At the r2SCAN meta-GGA level, tetragonal TlBCl4 [I-42m, #121] shows a net magnetic moment of 0.00 μB per atom. At the r2SCAN+rVV10 level, rhombohedral chromic chloride (remark: the magnetic order is undecided) shows a net magnetic moment of 0.75 μB per atom. In experiments on it, the saturation moment per atom is 0.75 μB (rhombohedral low-temperature phase, in a saturating field, 2 K, magnetization). At the PBEsol+DMFT at 600 K with a fixed double counting level, Fe4B [P4/mbm] (double counting: fixed, kelvin: 600) shows a magnetic ions' share of the states at the poorer edge of the gap by DMFT, taken as 0 if there is no gap or a wide band sets it of 0.0 %. At the DFT (PBE) level, orthorhombic La2B3C5 [Amm2, #38] shows a formation energy of -0.27 eV per atom. At the r2SCAN meta-GGA level, Li4Ag3Ge [Pmmn] shows a formation energy of -0.19 eV per atom. At the r2SCAN+rVV10 level, orthorhombic SrCdSb2 [Imm2, #44] shows a net magnetic moment of 0.00 μB per atom. According to DD-RSH-CAM with spin-orbit coupling, rhombohedral rubidium calcium trichloride [R-3c, #167] has a computed excess of the least direct gap over the band gap by DD-RSH-CAM of 0.00 eV. According to HSE06 hybrid DFT, K2NiF4-type caesium tetrachlorocadmate [I4/mmm, #139] has a computed least direct gap of 5.06 eV. At the DFT (PBE) level, orthorhombic LaSn [Cmcm, #63] shows a formation energy of -0.81 eV per atom. At the r2SCAN meta-GGA level, rhombohedral CrMoN2 [R3m, #160] shows a density of 7.66 g/cm³, a cohesive energy of 5.30 eV/atom and a states at Fermi level of 0.25 per eV per atom. At the r2SCAN+rVV10 level, trigonal cadmium phosphorus triselenide [P-31c, #163] shows a formation energy of -0.41 eV per atom. According to r2SCAN+U+rVV10, monoclinic Sr2MnO3(OH) [P21, #4] has a formation energy of -2.49 eV per atom. According to r2SCAN meta-GGA, triclinic Sr2BC2N2(CN) [P-1, #2] has a volume of 15.3 Å³ per atom. According to r2SCAN+U, tetragonal SrCoF4 [I41/a, #88] has a formation energy of -3.27 eV per atom. According to HSE06 hybrid DFT, PdHfS3 [C2/m] has a computed band gap of 0.00 eV. According to HSE06 with spin-orbit coupling, AuGaTe2 [Ibam] has a band gap with spin-orbit coupling in HSE06 of 0.32 eV, a spin splitting at the valence edge in HSE06 of 0.000 meV, a Rashba coefficient of the valence edge in HSE06 of 0.00 eV Å, a spin splitting at the conduction edge in HSE06 of 0.000 meV, a Rashba coefficient of the conduction edge in HSE06 of 0.00 eV Å and a valley splitting of the valence edge in HSE06 of 0.000 meV. At the DFT (PBE) level, orthorhombic divanadium nitride [Pnnm, #58] shows a volume of 10.5 Å³ per atom. According to r2SCAN+rVV10, orthorhombic CsYMnSe3 [Cmcm, #63] has a net magnetic moment of 0.00 μB per atom. At the HSE06 hybrid DFT level, TlV3O6(SeO3)2 [P63] shows a computed band gap of 3.95 eV. According to HSE06 hybrid DFT, scheelite sodium rhenate(VII) has a computed band gap of 5.40 eV. According to r2SCAN meta-GGA, orthorhombic Na4CoO4 [P212121, #19] has a net magnetic moment of 0.00 μB per atom. At the rev-vdW-DF2 level, tetragonal SrMoCl4 [P4/mmm, #123] shows a volume of 27.2 Å³ per atom. According to r2SCAN+rVV10, tetragonal CsInBr4 [P4/n, #85] has a density of 4.41 g/cm³, an energy above competing phases of 26 meV/atom and a cohesive energy of 2.95 eV/atom. According to r2SCAN+U, triclinic Cs3NiO2(O2)2 [P-1, #2] (element: O) has a field gradient Vzz at O of -24.96 10²¹ V/m², an asymmetry η of the gradient at O of 0.83, a quadrupole coupling of ¹⁷O of 15.45 MHz and a frequency of ¹⁷O's highest NQR line of 4.21 MHz.